Simulation summary

Task: estimate the r2SCAN+rVV10 result for C₂N₄O₄S₃ in C2/c (under biaxial strain of -1% in the (001) plane).
Answer: volume per atom 14 Å3/atom
Measurements on unstrained C2N4O4S3 (C2/c) find a volume of 15.61 Å³/atom (293 K, diffraction).

Task: estimate the PET-OMat-S (machine-learned potential) result for La3BiSe2 in P-3m1 (at 0.5 GPa).
Answer: volume per atom 31 Å3/atom

Q: What does HSE06 give for Cd₃ZnSeTe₃ in P3m1?
A: The volume per atom is 32 Å3/atom.

Task: estimate the rVV10 result for C₂₆H₁₀F₄S₄ in P2₁/c (external pressure of 1.5 GPa).
Answer: volume per atom 10 Å3/atom
In the lab, C26H10F4S4 (P21/c) at ambient pressure shows a volume of 11.46 Å³/atom (113 K, diffraction).

Q: What does optB88-vdW give for Cu3Au-type Ni₃Sn (under biaxial strain of +0.5% in the (001) plane)?
A: The volume per atom is 13 Å3/atom.
In the lab, unstrained Ni3Sn (Pm-3m) shows a volume of 13.03 Å³/atom (diffraction).

Task: estimate the PBEsol result for RuNi2Al3 in P4/mmm.
Answer: volume per atom 12 Å3/atom

Q: What does PBEsol give for Zr₅CrN₆ in C2/m (remark: not the ground state)?
A: The volume per atom is 11 Å3/atom.

Task: estimate the PBEsol result for ReSTe in F4̄3m.
Answer: volume per atom 21 Å3/atom
Experimentally, it has a volume of 21.11 Å³/atom (296 K, diffraction).